Calculated properties

| formula | symmetry | case | theory | remark | volume [Å³ per atom] | experiment |
|---|---|---|---|---|---|---|
| Pd2Pb | P63/mmc | -2% biaxial strain in the (0001) plane | r²SCAN | - | 17.6 | - |
| monoclinic Y2O3 | C2/m | +3% biaxial strain in the (010) plane | PET-MAD-S 1.6+D3(BJ) (machine-learned potential) | - | 14.2 | unstrained Y2O3 (Ia-3): volume = 15.07 Å³/atom (298 K, diffraction) |
| ZrOTe | P6_3mc | - | r2SCAN+D3(BJ) | - | 19.6 | - |
| Zn2HgMg2Te5 | I-4m2 | - | GGA-PBEsol | - | 31.4 | - |
| C2N4O4S3 | C2/c | under an applied pressure of 4.5 GPa | HSE06+D3 | - | 12.7 | C2N4O4S3 (C2/c) at ambient pressure: volume = 15.61 Å³/atom (293 K, diffraction) |
| Ga2PSb | P3m1 | - | r2SCAN+SOC | - | 24.4 | - |
| AlIn2Sb3 | I4/mmm | +1.5% [110] uniaxial strain | MACE-MPA-0 (machine-learned potential) | - | 27.4 | - |
| Cu4I3Cl | P-43m | - | PET-OMAD-S+D3(BJ) (machine-learned potential) | - | 23.4 | - |
| CoCuNb | P6_3/mmc | - | GGA-PBEsol | - | 13.0 | - |
| Ni6PdIr2Fe3 | Pmm2 | - | PET-OMat-S (machine-learned potential) | - | 12.2 | - |
| NbS (niobium monosulfide) | P-6m2 | (0001) in-plane biaxial strain of +1.5% | HSE | - | 15.6 | unstrained NbS (P-6m2): volume = 15.55 Å³/atom (diffraction) |
| Mg2AlSbN4 | Pmn21 | +1.5% uniaxial strain along [001] | GGA-PBEsol | - | 12.7 | - |
| spinel trinickel tetraselenide | - | (001) in-plane biaxial strain of +1% | GGA-PBEsol | - | 17.1 | unstrained Ni3Se4 (C2/m): volume = 16.79 Å³/atom (diffraction) |
| Sr2Ba2Se3Te | Pmmm | (001) in-plane biaxial strain of +2% | HSE | - | 36.6 | - |
| Au6PtAg | I4/mmm | (110) in-plane biaxial strain of +2.25% | r²SCAN | - | 17.4 | - |
| PdPt4Fe5 | Pmmm | under an applied pressure of 8 GPa | EAM (force field) | - | 12.4 | - |
| In3Lu3Se2S4 | P1 | - | GGA-PBEsol | - | 24.6 | - |
| InCu6O8 | Fm-3m | - | vdW-DF3-opt1 | - | 12.7 | - |
| AuNiSr2 | P6_3/mmc | - | WC | - | 30.6 | - |
| UFeAl | P-62m | - | TM | doubtful | 15.9 | - |
| C22H24S4 | P-1 | - | r2SCAN+D3(BJ) | - | 9.8 | volume = 10.50 Å³/atom (293 K, diffraction) |
| AlB2-type niobium diboride | P6/mmm | (10-10) in-plane biaxial strain of +3.6% | WC | - | 9.6 | - |
| ZrLiCsF6 | P-31c | - | GGA-PBEsol | - | 18.4 | - |
| Al4C2SSe | I-4 | - | MS2 | - | 15.8 | - |
| RhRbS2 | R3m | - | r²SCAN | - | 21.2 | - |
| Pt4Ag2InGa | P4/mmm | -2% biaxial strain in the (001) plane | r²SCAN | - | 15.9 | - |
| Nb4Si2BC | P312 | - | MACE-MPA-0 (machine-learned potential) | - | 14.3 | - |
| Ga3In2As2Sb3 | R3m | (0001) in-plane biaxial strain of +0.8% | PET-OMAD-S+D3(BJ) (machine-learned potential) | - | 27.8 | - |
| Pb2NiBa | Cmcm | -1% [100] uniaxial strain | HSE | - | 28.0 | - |
| Cu4PtCo3 | P2/m | (001) in-plane biaxial strain of +1.6% | r²SCAN | - | 12.0 | - |
| Rb4O8ICl3 | Imm2 | +2% uniaxial strain along [010] | PET-OMAD-S (machine-learned potential) | - | 20.5 | - |
| rocksalt sodium fluoride | Fm-3m | - | PBEsol+D3(BJ) | - | 11.9 | volume = 12.49 Å³/atom (341 K, diffraction) |